Calculated properties

SrCaPb in No. 62 was studied in DFT (r2SCAN), where its volume equals 35.7 Å³ per atom. In experiments on SrCaPb (Pnma), the volume is 35.84 Å³/atom (diffraction).
Zr5NbC6 in C2/m was studied in DFT (r2SCAN), where its volume equals 12.7 Å³ per atom.
Li<sub>8</sub>Fe<sub>4</sub>O<sub>11</sub> in No. 1 was studied in PBE0, where its theoretical band gap equals 2.98 eV.
BiZrO<sub>4</sub> in No. 2 was studied in hybrid DFT (HSE06), where its theoretical band gap equals 2.26 eV.